Simulation summary

Rb2VCl3F in Immm / DFT-HSE06 / theoretical band gap: 4.0 eV
Ba₂V₅O₉ in P4/mmm, no. 123 / DFT-HSE06 / theoretical band gap: 1.0 eV
LiNbFeSi in F-43m / DFT-HSE06 / theoretical band gap: 1.1 eV
Cs₂SiCl₅F in I4mm, no. 107 / r2SCAN+rVV10 / theoretical band gap: 4.2 eV
C₁₂H₁₁NO₃ in P1̄, no. 2 / DFT-HSE06 / theoretical band gap: 3.7 eV
NiAuSe₂ in R3̄m, no. 166 / DFT-HSE06 / theoretical band gap: 0.0 eV
Li₂PbCeSe₄ in P2/m, no. 10 / DFT-HSE06 / theoretical band gap: 0.9 eV
BaCoIO₆ in P312, no. 149 / DFT-HSE06 / theoretical band gap: 4.1 eV
BaCo₄InO₇ in P1, no. 1 / DFT-HSE06 / theoretical band gap: 1.8 eV
CsFeF₄ in Pmma, no. 51 / DFT-HSE06 / theoretical band gap: 4.9 eV
SrTe (strontium telluride) in P6₃/mmc, no. 194 / r2SCAN+rVV10 / theoretical band gap: 2.2 eV [experimental value: SrTe (Fm-3m): smallest direct gap 3.6 eV (optical spectroscopy)]
Fe₂CoNi₈ in C2/m, no. 12 / DFT-r2SCAN / theoretical band gap: 0.0 eV
Na₄Hf₂Ge₃O₁₂ in R3̄c, no. 167 / DFT-r2SCAN / theoretical band gap: 4.4 eV
CuInGaO₄ in R3m, no. 160 / DFT-HSE06 / theoretical band gap: 1.1 eV
RbCaMnCl₅ in C2/c, no. 15 / r2SCAN+U+rVV10 / theoretical band gap: 4.8 eV
Sc₅NiIn₂ in Pbam, no. 55 / DFT-r2SCAN / theoretical band gap: 0.0 eV